{"formula": "Y3BiCl12", "sg": "Im-3m", "xc": "LDA", "Voigt–Reuss–Hill shear modulus [GPa]": 16.61, "aggregate Young's modulus Y (VRH) [GPa]": 44.13, "maximum phonon frequency at Γ (simulation cell) [cm⁻¹]": 354.8, "Poisson's ratio from the Hill-averaged bulk and shear moduli": 0.328}
{"formula": "Fe1 Mn1 Ni2", "sg": "No. 123", "case": "(110)-oriented surface, 5.6 Å film", "xc": "MEAM (force field)", "surface energy per unit area [J/m²]": 1.9}
{"formula": "Mn3O4", "sg": "I41/amd", "case": "Zn substituting for Mn (site 1 of 2), 8.33% Zn", "xc": "PBE", "remark": "not the ground state", "net magnetic moment of the simulation cell (spin only) [μ_B]": 47, "maximum local spin moment [μ_B]": 3.779}
{"formula": "Hf3 S4 Se1 Te1", "case": "sheet", "xc": "r2SCAN", "theoretical E_gap [eV]": 1.1}
{"formula": "Br1 Cl5 Cs2 Sn1", "sg": "No. 107", "case": "(100)-oriented surface, 14.8 Å film", "xc": "PBEsol", "electron affinity (EA) [eV]": 4.7}
{"formula": "vanadium monosulfide", "sg": "No. 62", "measured": "volume 14.11 Å³/atom (diffraction)", "xc": "PBE", "mean atomic volume [Å3/atom]": 14}
{"formula": "As1 Ga3 P2", "sg": "No. 36", "case": "(100)-oriented surface, 17.5 Å film", "xc": "PBEsol", "surface energy per unit area [J/m²]": 0.8}
{"formula": "Ge1 S2 Se2 Sn1", "sg": "No. 10", "case": "sheet, 3 layers", "xc": "PBEsol+D3(BJ)", "ionisation energy [eV]": 5.7}
{"formula": "anatase hafnium oxide", "case": "(001)-oriented surface, 13.1 Å film", "xc": "SevenNet-0 (machine-learned potential)", "surface energy per unit area [J/m²]": 1.3}
{"formula": "Cu1 Li5 O2 S1", "sg": "No. 123", "case": "substitutional N impurity at the S site (N_S), 1 in 4", "xc": "r²SCAN+rVV10", "maximum local spin moment [μ_B]": 0.549}
{"formula": "Na2Te", "sg": "Fm-3m", "case": "(110) surface, 10.2 Å film", "xc": "rSCAN", "ionisation energy [eV]": 4.9}
{"formula": "Mo2 S7 Se1 W2", "sg": "No. 6", "case": "sheet, 2 layers", "xc": "PBE0@PBE", "remark": "doubtful", "ionisation energy [eV]": 5.6}